Calculated properties

compound  space group  case  functional  remark  result  observed
Ta2VSi6  C222  -  PET-OMAD-S (machine-learned potential)  -  formation energy -0.6 eV/atom  -
Ti2MoN3  P-3m1  -  PBE  -  density of states within about 0.2 eV of the Fermi level 0.523 states/eV per atom  -
CdZnSSe  Pmm2  +0.75% biaxial strain in the (100) plane  r2SCAN  -  volume 24 Å³/atom  -
TaTiC₂  P2/m  -  r2SCAN  -  shortest distance from Ti to its first shell of neighbours 2.164 Å; longest distance from Ti to its first shell of neighbours 2.225 Å  -
MoWO₄  Cm  pressurized to 2 GPa  LDA  doubtful  mean electron effective mass 0.64 m_e  -
Al3B3N4As2  P3m1  -  rVV10  -  density of states within about 0.4 eV of the Fermi level 0.128 states/eV per atom  -
AlInO₃  Imma  +2% isotropic strain within the (010) plane  GW (G₀W₀@PBEsol)  -  calculated smallest direct gap 2.828 eV  -
FeSrCO₂  P4/mmm  -1.5% strain applied along the [001] axis  PW91+U  -  density of states within about 0.2 eV of the Fermi level 0.254 states/eV per atom; spin polarisation near the Fermi level 11.26 %; largest spin moment on one atom 3.146 μB; energy relative to the unstrained cell 1.755 meV/atom; uniaxial stress, positive in tension -2.969 GPa  -
hafnium(IV) oxide  P2₁/c  with the lattice vectors of TiO₂  GLLB-SC  -  calculated smallest direct gap 7.668 eV  unstrained HfO2 (phase not stated): smallest direct gap 5.9 eV
Pt₂SSe₂Te  P3m1  -  PBE+D3(BJ)  -  volume 20 Å³/atom  -
elemental sulfur  P3₁21  -  PBE+SOC  -  volume 35 Å³/atom  S (Fddd): volume 26.15 Å³/atom (293 K, diffraction)
PtHfSe₄  C2/m  -  vdW-DF-C09  -  volume 23 Å³/atom  -
hexagonal LiO  P63/mmc  +1.6% uniaxial strain along [11-20]  PBE+D3(BJ)  -  calculated smallest direct gap 2.071 eV  unstrained LiO (P63/mmc): optical gap 3.0 eV (powder, 295 K, UV/Vis diffuse reflectance)
4H-carborundum  -  P63mc starting geometry (form 1)  PBE  doubtful: it includes the strain energy of another functional's geometry  energy relative to the P3m1 structure -550.6 meV/atom  -
Si₈C₃Ge₅  Pm  pressurized to 8 GPa  r2SCAN  -  longest distance from C to its first shell of neighbours 2.103 Å; change in volume -6.937 %  -
Au₂Rb₂I₅Cl  Cm  -2% isotropic strain within the (100) plane  HSE06@PBE  -  calculated band gap 0.8 eV  -